Formula & Symmetry & System & Functional & Computed direct band gap [eV] & lab value \\
\hline
InTe & I4/mcm & (101) surface, 5.4 Å film & HSE & 1.036 & bulk InTe (I4/mcm): band gap 0.22 eV (polycrystal, optical absorption) \\